Computed values

## VWC in P3m1, trigonal
SevenNet-l3i5 (machine-learned potential) results
elastic constant C44: 100.6 GPa
isotropic Poisson ratio (VRH): 0.345
aggregate compressional wave velocity VP: 5.757 km s⁻¹
transverse acoustic velocity vT in polycrystalline form: 2.798 km s⁻¹
Debye temperature (elastic): 409.4 K

## SrAl₂Si₂ in P3̄m1, trigonal
PBEsol results
density of states within about 0.2 eV of the Fermi energy: 0.151 states/eV per atom

## Al₄C₂Ge in R3m, rhombohedral, under an applied pressure of 12 GPa
LDA results
V/N: 12.6 Å³ per atom

## ordered Sc₀.₅Al₀.₅N in P4/mmm, tetragonal, under biaxial strain of +2% in the (001) plane, other dimensions fixed
PET-MAD-S 1.6 (machine-learned potential) results
E(ε) − E(0): 12.26 meV atom⁻¹
mean in-plane stress (negative in compression): 9.311 GPa

## ordered GeS₀.₅Se₀.₅ in P2₁/m, monoclinic
rev-vdW-DF2 results
calculated VBM–CBM gap: 0.92 eV
expt.: GeS0.5Se0.5 (alloy, Pnma): band gap = 1.28 eV (optical absorption)

## ordered Mg₀.₂₅Zn₀.₇₅O in Pmm2, orthorhombic
HSE06@PBE results
calculated VBM–CBM gap: 3.02 eV
expt.: Mg0.25Zn0.75O (alloy, wurtzite, P63mc): band gap = 3.8 eV (film, 300 K, optical absorption)

## α-HgS
LDA (VWN) results
electron band mass: 0.85 m₀
expt.: HgS (β, F-43m): electron mass = 0.028 m_e

## Cu2CoAl in P-3m1, +1.5% uniaxial strain along [0001]
PBE results
magnetic moment per atom: 0.00 μB/atom